First-principles data

rutile GeO2 in P42/mnm, element: Ge
functional: harmonic phonons in HSE06 (as a correction to r2SCAN's)
lowest ω_opt(Γ) from HSE06 (< 0 if imaginary): 173 cm⁻¹
HSE06 highest zone-center phonon frequency without the non-analytical correction: 866 cm⁻¹
HSE06 frequency of the lowest cell-doubling zone-boundary mode (imaginary modes shown as negative): 135 cm⁻¹
minimum phonon frequency ω_min from the HSE06 hybrid functional (negative if imaginary, otherwise 0): 0 cm⁻¹
highest phonon wavenumber from the HSE06 hybrid functional: 866 cm⁻¹
average vibrational frequency calculated with the HSE06 hybrid functional: 459 cm⁻¹
observed: highest zone-centre phonon = 873 cm⁻¹ (rutile-type, 300 K, micro-Raman spectroscopy)